Simulation summary

In2MgSr (Fm-3m)
functional: SOGGA11
remark: without LO-TO splitting
highest zone-center phonon frequency: 128 cm⁻¹

β-CoGa
functional: DFT-HSE06
remark: without LO-TO splitting
highest zone-center phonon frequency: 241 cm⁻¹

Nb2Ru (P-3m1), external pressure of 6 GPa
functional: DFT-PBEsol
remark: without LO-TO splitting
highest zone-center phonon frequency: 259 cm⁻¹

Al6AsN2P3 (P3m1)
functional: DFT-PBEsol
remark: without LO-TO splitting
highest zone-center phonon frequency: 713 cm⁻¹

ordered In0.6Ga0.4As0.2P0.8 (Imm2)
functional: PET-MAD-S 1.6 (machine-learned potential)
remark: without LO-TO splitting
highest zone-center phonon frequency: 358 cm⁻¹

CoNbTi4 (P4/mmm), +4.5% [001]/[100] shear strain
functional: MACE-MPA-0 (machine-learned potential)
remark: without LO-TO splitting
highest zone-center phonon frequency: 262 cm⁻¹

BC2Hg2 (I4/mmm)
functional: HSE12
remark: without LO-TO splitting
highest zone-center phonon frequency: 1449 cm⁻¹

Ta2WSnS8 (P3m1)
functional: rVV10
remark: without LO-TO splitting
highest zone-center phonon frequency: 390 cm⁻¹

Bi4As2Se3 (P-3m1), -3% uniaxial strain along [1-100], other dimensions held
functional: r2SCAN+D3(BJ)
remark: without LO-TO splitting
highest zone-center phonon frequency: 187 cm⁻¹

Ba2GaO4 (I4/mmm)
functional: DFT-PBEsol
remark: without LO-TO splitting
highest zone-center phonon frequency: 503 cm⁻¹

ilmenite-type CaO3Sn
functional: MACE-MPA-0 (machine-learned potential)
remark: without LO-TO splitting
highest zone-center phonon frequency: 582 cm⁻¹

ordered MgS0.5Te0.5 (P3m1), (0001) in-plane biaxial strain of +2.25%, no out-of-plane cell relaxation
functional: PET-OMAD-S (machine-learned potential)
remark: without LO-TO splitting
highest zone-center phonon frequency: 320 cm⁻¹

MgPt5 (Cmmm), uniaxial [100] strain of -0.75%
functional: DFT-PBEsol
remark: without LO-TO splitting
highest zone-center phonon frequency: 300 cm⁻¹

CdK2S4Sn (I-4)
functional: r2SCAN+D3(BJ)-ATM
remark: without LO-TO splitting
highest zone-center phonon frequency: 358 cm⁻¹

Mo4TaTi (Cmmm)
functional: PET-MAD-S 1.6 (machine-learned potential)
remark: without LO-TO splitting
highest zone-center phonon frequency: 265 cm⁻¹

O2Si (C2221), external pressure of 2 GPa
functional: PET-OMAD-S (machine-learned potential)
remark: without LO-TO splitting
highest zone-center phonon frequency: 1239 cm⁻¹
experiment: O2Si (P42/mnm) at ambient pressure: highest zone-centre phonon = 966.2 cm⁻¹ (Raman)